DFT results

LDA gives C4F6 [R-3m] (at 3 GPa) (remark: doubtful) an electron effective mass m* of 4.06 m₀.
In experiments on C6H4ClNO2 (P-1) at ambient pressure, the volume is 11.04 Å³/atom (90 K, diffraction). HSE06+D3 gives C6H4ClNO2 [P-1] (external pressure of 3 GPa) a cell volume per atom of 10 A^3/atom.
r²SCAN predicts that the Mg-Pd-Al-Ga compound Mg6Pd2AlGa [Pmm2] (under uniaxial strain of -1% in the [010] direction) (remark: doubtful) has a strain energy E_s of 0.577 meV atom⁻¹.
When C10H8N2 (P21/c) is measured, the volume is 10.67 Å³/atom (100 K, diffraction). r2SCAN+D3(BJ) predicts that C10H8N2 [P21/c] has a cell volume per atom of 10 A^3/atom.
LDA gives BaLi2GeS4 [P-421m] (remark: doubtful: it includes the strain energy of another functional's geometry) a ΔE relative to the I-42m configuration of 364.1 meV atom⁻¹.
r2SCAN+rVV10 gives Pb2In2S3Po2 [P-3m1] (+1.6% biaxial strain parallel to (0001)) a strain energy E_s of 3.246 meV atom⁻¹ and an average in-plane stress (σ_xx + σ_yy)/2 (tensile > 0) of 1.196 GPa.
CAM-B3LYP gives In4PSb3 [I-42m] a calculated lowest direct band-gap energy E_dir of 2.396 eV.
r2SCAN+D3(BJ) predicts that C12H24N2S2 [P-1] (external pressure of 4.5 GPa) has a unit cell dimension a of 4.096 Å, a b-axis length of 5.723 Å, a lattice constant c of 13.30 Å, a density of 1.513 g cm⁻³, a mean NN distance of 1.122 Å and a shortest S nearest-neighbour distance of 1.663 Å.
MGGAC predicts that zirconium molybdenum nitride (ZrMoN2) [P4/mmm] has a D(E) averaged from about 0.2 eV below to about 0.2 eV above E_F of 0.612 states/eV per atom.
PBEsol gives the Cr-Co compound CrCo2 [Pnma] a minimum optical phonon frequency ω_min at the Γ point (imaginary modes negative) of 159.2 cm-1.
rVV10 gives C10H12N2O8Se2 [P-1] (lattice parameters set to C10H12N2O8S2 values) a calculated band gap E_g of 3.2 eV.
LDA gives ScPTe [P4/nmm] a D(E) averaged from about 0.2 eV below to about 0.2 eV above E_F of 0.382 states/eV per atom.
HSE06 gives PbGe4S2Te3 [Cm] (remark: doubtful: it includes the strain energy of another functional's geometry) an E_f of -0.1 eV per atom.
SevenNet-0 (machine-learned potential) gives SrCdCu4O6 [Pmm2] a cell volume per atom of 13 A^3/atom.
Experiment gives ZnS (phase not stated) a cohesive energy of 3.16 eV per atom. AFQMC predicts that zinc sulfide (ZnS) [Cmcm] has an E_coh of 2.816 eV per atom.
rVV10 gives CH5NS2 [Pc] (external pressure of 4 GPa) a calculated band gap E_g of 1.1 eV.
rev-vdW-DF2 gives TaW3S5Te3 [Pm] an E_f of -0.7 eV per atom.
r²SCAN predicts that yttrium germanide (YGe3) [Cmcm] (external pressure of 2 GPa) has a cell volume per atom of 20 A^3/atom.
evGW@r2SCAN predicts that SiC2N4 [Pn-3m] (+3.6% biaxial (111) strain at constant perpendicular cell length) (remark: doubtful: the step to a band edge, which was taken from another method's bands, may not hold here) has a calculated band gap E_g of 7.2 eV.
PBEsol predicts that the Cr-Mn-Pd compound CrMn2Pd [Fm-3m] (remark: doubtful) has a D(E) averaged from about 0.2 eV below to about 0.2 eV above E_F of 1.147 states/eV per atom, an average electron speed at the Fermi level of 2.623 10⁵ m/s, a degree of spin polarisation around E_F of -6.32 % and a maximum site-projected spin moment of 3.224 Bohr magnetons.
PBEsol gives tantalum cobalt nickel silicide (Ta2Co3NiSi4) [P-4m2] (remark: without LO-TO splitting) a highest optical phonon frequency at Γ of 572 cm-1.
r²SCAN predicts that ZrNbAg12Sb2 [I4/mmm] has a D(E) averaged from about 0.4 eV below to about 0.4 eV above E_F of 0.610 states/eV per atom, a Voigt–Reuss–Hill shear modulus of 16.67 GPa, a Hill Young's modulus E_H of 47.29 GPa, a C11 of 102.2 GPa, a C12 of 94.11 GPa and a C13 of 88.43 GPa.
r²SCAN gives AgBC4N4 [P-43m] (under uniaxial strain of +1.6% in the [001] direction) a cell volume per atom of 19 A^3/atom.
MACE-MPA-0 (machine-learned potential) predicts that the Y-Co-Ag compound Y8CoAg2 [C2/m] (under uniaxial strain of +0.75% in the [001] direction) has a cell volume per atom of 27 A^3/atom.